compound; space group; case; theory; volume per atom [Å³/atom]; experiment
rhombohedral Rb₄MgF₆; R3̄c; -; r2SCAN+rVV10; 18.3; -
hexagonal Zr₃Ta₂Ga₃C; P6₃/mcm; -; r²SCAN; 16.8; -
monoclinic Tl₂CeO₃; C2/m; -; r²SCAN; 18.7; -
monoclinic MgSeO₃·2H₂O; P2₁/c; -; r²SCAN; 9.7; -
rhombohedral Mg₂₄Pt₁₆Zn₉; R3m; -; GGA-PBEsol; 16.9; -
orthorhombic Mg₂TiO₄; Pnma; -; HSE; 11.2; -
trigonal B₄AsP₃; P3m1; -; r2SCAN+rVV10; 12.1; -
tetragonal Ti₃IrO₈; P4̄2₁m; -; r2SCAN+U; 10.6; -
tetragonal ordered ScAs₀.₅P₀.₅; P4/nmm; -; r²SCAN; 19.7; -
YInO3; Pnma; no spin; r2SCANh; 12.8; YInO3 (P63cm): volume 13.86 Å³/atom (diffraction)
orthorhombic Sc₂SnO₅; Pnnm; -; r²SCAN; 15.6; -
CaHgSn2As2; P-3m1; -; r2SCAN+rVV10; 26.4; -
tetragonal Sr₂Sb; I4/mmm; -; r2SCAN+rVV10; 37.1; volume 36.29 Å³/atom (diffraction)
trigonal NiReSbO₇; P3̄; -; r2SCAN+U+rVV10; 13.2; -
monoclinic Sc₄TiTaC₅; Cm; -; r²SCAN; 13.2; -
trigonal MgGe₂TeSe₂; P3̄m1; -; r2SCAN+rVV10; 23.1; -
hexagonal LuScSeS; P6₃mc; no spin; r²SCAN; 19.9; -
monoclinic Ca₅H₂Si₂O₈; P2₁/c; -; r²SCAN; 14.1; -
hexagonal Ba₂PtAuC₈; P6̄m2; -; r²SCAN; 16.5; -
orthorhombic WMoP₂N₂; Pmc2₁; -; HSE; 12.1; -
Ti13Ir8Sn3O4; R-3m; -; r²SCAN; 14.4; -
HfNbO4; P21; -; SCAN; 11.2; -
rhombohedral Mo₁₇O₂₄; R3̄; -; r2SCAN+U; 11.9; -
rhombohedral Fe₆Ga; R3̄m; -; r²SCAN; 11.9; -